At the DFT (LDA) level, Hf2CGe in Imm2 (on the lattice of Hf2CSi) shows an electronic DOS in a window of about ±0.2 eV centered on the Fermi energy of 0.687 states/eV per atom and a mean carrier speed at the Fermi energy of 3.413 10⁵ m/s.
According to DFT-PBE, AgInBi<sub>2</sub> in Immm, No. 71 (under biaxial strain of +2% in the (001) plane, other dimensions fixed) (remark: doubtful) has a strain-induced change in total energy of 7.235 meV per atom.
At the DFT-PBE level, Li2ZrWO6 in R3 shows a ΔH<sub>f</sub> of -2.56 eV/atom.
At the PET-OMat-S (machine-learned potential) level, PdCu<sub>5</sub>Sn<sub>2</sub> in Pmm2, No. 25 shows a frequency of the lowest Γ-point optical mode (negative values denote imaginary frequencies) of 73.37 cm^-1.
According to PBE+D3, Ag<sub>6</sub>ZnSn in Pmm2, No. 25 (pressurized to 2.5 GPa) has a calculated energy band gap of 0.00 eV.
According to DFT-PBEsol, RuSi<sub>2</sub> in Fm-3m, No. 225 has a DOS(E<sub>F</sub>) of 0.834 states/eV per atom and a mean carrier speed at the Fermi energy of 5.338 10⁵ m/s.
According to DFT-PBE, Nb<sub>3</sub>W<sub>4</sub>Mo in Cmm2, No. 35 (-1% equibiaxial strain in (001)) has an electronic DOS in a window of about ±0.2 eV centered on the Fermi energy of 0.625 states/eV per atom, a strain-induced change in total energy of 4.565 meV per atom and an average of the two in-plane principal stresses (tension taken as positive) of -4.077 GPa.
According to GFN1-xTB (tight binding), w-BN in P63mc (+1% biaxial strain in the (0001) plane) has a volume per atom of 6.0 Å3/atom. Measurements on unstrained BN (F-43m) find a volume of 5.91 Å³/atom (diffraction).
At the DFT (LDA) level, Cd<sub>3</sub>S<sub>2</sub>Se in P-3m1, No. 164 shows a volume per atom of 20.0 Å3/atom.
According to DFT-PBEsol, HfNbNO3 in P21 (-1% biaxial strain in the (001) plane) has a calculated smallest direct gap of 2.620 eV.
At the revPBE level, ordered PtSi<sub>0.5</sub>Ge<sub>1.5</sub> in Cm, No. 8 shows an electronic DOS in a window of about ±0.2 eV centered on the Fermi energy of 0.339 states/eV per atom.
According to DFT-PBEsol, diplatinum silicide in P-62m, No. 189 (-3% equibiaxial strain in (0001)) has a volume per atom of 14.2 Å3/atom. Experimentally, unstrained Pt2Si (I4/mmm) has a volume of 15.49 Å³/atom (diffraction).
According to DFT-PBEsol, SnSi<sub>2</sub>O<sub>6</sub> in C222, No. 21 (-2.4% uniaxial deformation along [010]) has an a-axis lattice constant of 5.228 Å, a lattice parameter b of 9.324 Å, a c of 5.949 Å, a crystal density of 3.102 g/cc, a mean nearest-neighbour distance of 1.653 Å and a minimum first-shell distance around Si of 1.615 Å.
According to HSE03, a two-dimensional structure of lead selenide has a valence band maximum below the vacuum level of 4.58 eV.
According to DFT-r2SCAN, vanadium pentoxide in Cmmm, No. 65 (at the lattice parameters of Ta<sub>2</sub>O<sub>5</sub>) has an electronic DOS in a window of about ±0.2 eV centered on the Fermi energy of 0.255 states/eV per atom.
According to PET-MAD-S 1.6+D3(BJ) (machine-learned potential), sodium peroxide in Immm, No. 71 (-1.2% equibiaxial strain in (010)) has a volume per atom of 12.3 Å3/atom. As measured, unstrained NaO (P-62m) has a volume of 12.40 Å³/atom (diffraction).
At the MACE-MPA-0 (machine-learned potential) level, YGaAl<sub>2</sub>O<sub>6</sub> in Cm, No. 8 (remark: without LO-TO splitting) shows a highest optical phonon frequency at Γ of 710 cm^-1.
According to DFT-PBE, ZrNb2MoN4 in Cm has a ΔH<sub>f</sub> of -0.95 eV/atom.
At the AM05 level, Hf<sub>3</sub>CN<sub>2</sub> in C2/m, No. 12 shows an electronic DOS in a window of about ±0.4 eV centered on the Fermi energy of 0.245 states/eV per atom.
According to DFT-PBEsol, NaCl-type vanadium monohydride (remark: without LO-TO splitting) has a highest optical phonon frequency at Γ of 1047 cm^-1.
At the DFT (LDA) level, CoNiAsI in P3m1, No. 156 (at the lattice parameters of CoNiPI) shows an electronic DOS in a window of about ±0.2 eV centered on the Fermi energy of 0.993 states/eV per atom and a mean carrier speed at the Fermi energy of 2.745 10⁵ m/s.
At the rSCAN level, Sc2MgHfO6 in R-3 (at 3 GPa) (remark: doubtful) shows a hole effective mass m<sub>h</sub>* harmonically averaged over directions of 2.843 m₀.
At the DFT (LDA) level, ordered Sc<sub>0.5</sub>In<sub>0.5</sub>N in R-3m, No. 166 shows a hole effective mass m<sub>h</sub>* harmonically averaged over directions of 0.409 m₀.
At the DFT-PBE level, PbSi<sub>4</sub>C<sub>5</sub> in R3m, No. 160 (-3.6% equibiaxial strain in (0001)) shows an out-of-plane strain normal to (0001) of 0.915 %.